Task: estimate the r²SCAN+rVV10 result for Hg2CdSe2S [Cmc21].
Answer: V/N 27.6 Å3/atom

Task: estimate the r²SCAN result for YMgFe$_{4}$ [F$\bar{4}$3m, #216].
Answer: V/N 15.7 Å3/atom

Q: What does r²SCAN give for orthorhombic lithium thioindate?
A: The V/N is 22.9 Å3/atom.
As measured, it has a volume of 22.43 Å³/atom (diffraction).

Task: estimate the r²SCAN result for gamma-tellurium dioxide.
Answer: V/N 15.8 Å3/atom
Experiment gives it a volume of 15.23 Å³/atom (diffraction).

Q: What does r²SCAN give for Li$_{2}$BaSnS$_{4}$ [I$\bar{4}$2m, #121]?
A: The V/N is 24.0 Å3/atom.

Q: What does r²SCANh give for Mg$_{18}$Hg$_{17}$InS$_{36}$ [C2, #5]?
A: The V/N is 24.2 Å3/atom.

Q: What does r²SCAN give for Na$_{5}$Ag$_{3}$S$_{4}$ [Pccm, #49]?
A: The V/N is 22.9 Å3/atom.

Q: What does r²SCAN give for roquesite (copper indium sulfide) (spin-restricted)?
A: The V/N is 21.2 Å3/atom.
In experiments on CuInS2 (I-42d), the volume is 21.20 Å³/atom (diffraction).

Task: estimate the r²SCAN+U result for HoGaO$_{3}$ [Pnma, #62].
Answer: V/N 10.8 Å3/atom

Task: estimate the r²SCAN result for Sm$_{2}$Pt$_{2}$O$_{7}$ pyrochlore.
Answer: V/N 12.6 Å3/atom

Q: What does r²SCAN give for Cu$_{2}$GeTe$_{2}$Se [Imm2, #44]?
A: The V/N is 25.0 Å3/atom.

Q: What does r²SCAN give for NiIrSi$_{2}$ [Pmc2$_{1}$, #26]?
A: The V/N is 13.1 Å3/atom.

Q: What does r²SCAN+rVV10 give for Al4Se3 [Pnnm]?
A: The V/N is 21.7 Å3/atom.

Task: estimate the r²SCAN+rVV10 result for Ta3Al2N [P4132].
Answer: V/N 14.2 Å3/atom

Task: estimate the HSEsol result for AgZnInTe3 [Cm].
Answer: V/N 31.1 Å3/atom

Q: What does r²SCAN give for AuBe5-type ZrNi$_{5}$ [F$\bar{4}$3m, #216]?
A: The V/N is 12.2 Å3/atom.

Task: estimate the r²SCAN+rVV10 result for AgCuGeTe$_{3}$ [P2$_{1}$/m, #11].
Answer: V/N 24.5 Å3/atom

Task: estimate the r²SCAN result for Sr$_{6}$CaSn(BO$_{3}$)$_{6}$ [R$\bar{3}$, #148].
Answer: V/N 12.6 Å3/atom

Q: What does r²SCAN+rVV10 give for PbZr$_{4}$S$_{8}$ [R$\bar{3}$m, #166]?
A: The V/N is 24.6 Å3/atom.

Q: What does r²SCAN+rVV10 give for ZnZrNb$_{2}$O$_{8}$ [P2, #3]?
A: The V/N is 11.5 Å3/atom.

Q: What does r²SCAN give for Pb$_{2}$IrO$_{6}$ [Pbcn, #60]?
A: The V/N is 13.2 Å3/atom.

Task: estimate the PBEsol result for BaHfN$_{2}$ [P4/nmm, #129].
Answer: V/N 17.5 Å3/atom

Task: estimate the r²SCAN+rVV10 result for LaHCl$_{2}$ [P6$_{3}$/mmc, #194].
Answer: V/N 22.6 Å3/atom

Q: What does r²SCAN+rVV10 give for chalcopyrite lithium aluminum telluride?
A: The V/N is 29.6 Å3/atom.